ordered CuSe₀.₁₂₅S₀.₅Te₀.₃₇₅ in Cmm2
functional: PET-OMat-S (machine-learned potential)
formation energy: 0.13 eV per atom

Pb₂TiMnO₆ in P4/mmm
functional: PET-OMat-S (machine-learned potential)
volume: 12.2 Å³ per atom

BaGaGeH in P3m1
functional: r2SCAN
volume: 21.4 Å³ per atom

η-Fe₅Si₃
functional: PBE
volume: 11.4 Å³ per atom
experimental value: volume 11.58 Å³/atom (diffraction)

AgLuO2 in I41/amd
functional: r2SCAN
formation energy: -2.36 eV per atom

NiTa₂ in Fm3̄m, uniaxial strain ε = +0.8% along [001]
functional: PET-OMAD-S (machine-learned potential)
volume: 17.0 Å³ per atom
experimental value: unstrained NiTa2 (I4/mcm): volume 15.55 Å³/atom (diffraction)

hexagonal close-packed magnesium metal, +2% biaxial (0001) strain at constant perpendicular cell length
functional: PBE
density of states within about 0.2 eV of the Fermi level: 0.419 states/eV per atom
mean Fermi velocity: 10.29 10⁵ m/s
energy relative to the unstrained cell: 4.896 meV/atom
mean in-plane stress, positive in tension: 1.583 GPa

TiSiN₂O in Cc
functional: PBEsol
density: 2.828 g/cm³
mean distance to the nearest neighbour: 1.710 Å
lattice constant a: 9.543 Å
lattice constant b: 5.806 Å
lattice constant c: 5.086 Å
β of the conventional cell: 90.10 °

nickel monosilicide in Pmmn
functional: PBEsol
remark: without LO-TO splitting
highest zone-center phonon frequency: 413 cm⁻¹
experimental value: NiSi (Pnma): highest zone-centre phonon 398 cm⁻¹ (film, Raman scattering at room temperature)

CsCl-type SnSb in Pm-3m
functional: PBEsol
remark: doubtful
mean Fermi velocity: 12.23 10⁵ m/s

C14 Laves phase NbFe₂, ε_biax = +2% in the (0001) plane
functional: PBE
density of states within about 0.4 eV of the Fermi level: 1.391 states/eV per atom
spin polarisation near the Fermi level: -5.75 %
largest spin moment on one atom: 1.467 μB
mean in-plane stress, positive in tension: 6.336 GPa

33R-SiC in R3m
functional: PET-OMat-S (machine-learned potential)
formation energy: -0.26 eV per atom
experimental value: SiC (phase not stated): formation enthalpy -65.3 kJ/mol (298 K)

Pb₃HfSn₂O₉ in P4/mmm
functional: PBE
mean electron effective mass: 0.32 electron masses

BiMn₂SbO₆ in R3
functional: MACE-MPA-0 (machine-learned potential)
lowest optical phonon at the zone centre (negative if imaginary): 59.60 cm⁻¹

CuZn3O4 in Cm
functional: vdW-DF2
volume: 13.1 Å³ per atom

ordered Ga₀.₂₅In₀.₇₅N in Pm, +2% biaxial (001) strain at constant perpendicular cell length
functional: PBE
computed band gap: 0.00 eV

HfSn2S5Se, sheet, +1.5% biaxial strain in its plane
functional: r2SCAN
ionization potential: 6.78 eV

Mo2Si3Ge in Amm2
functional: PBEsol
volume: 13.7 Å³ per atom

calcium difluoride in Fm3̄m, uniaxial strain ε = -0.75% along [110]
functional: r2SCAN
volume: 13.5 Å³ per atom
experimental value: unstrained CaF2 (Fm-3m): volume 13.50 Å³/atom (100 K, diffraction)

H₂MnO₂ in C2/m, uniaxial strain ε = +2% along [100]
functional: rev-vdW-DF2
largest spin moment on one atom: 4.469 μB
energy relative to the unstrained cell: 0.740 meV/atom
uniaxial stress, positive in tension: 1.803 GPa
experimental value: unstrained H2MnO2 (P-3m1): ordered moment 4.95 μB (for Mn, at a low temperature)

ZrMoSe8 in P422
functional: SevenNet-l3i5 (machine-learned potential)
lowest optical phonon at the zone centre (negative if imaginary): 43.76 cm⁻¹

Ti₂PdZn in P4/mmm
functional: PBEsol
remark: without LO-TO splitting
highest zone-center phonon frequency: 255 cm⁻¹

Zr₅Al₂C₃ in R3̄m, ε_biax = -0.8% in the (112̄0) plane
functional: PET-MAD-S 1.6 (machine-learned potential)
volume: 16.4 Å³ per atom

ordered Sc₀.₈₇₅In₀.₁₂₅N in P2/m, ε_biax = -3% in the (001) plane
functional: PET-OMat-S+D3(BJ) (machine-learned potential)
volume: 10.9 Å³ per atom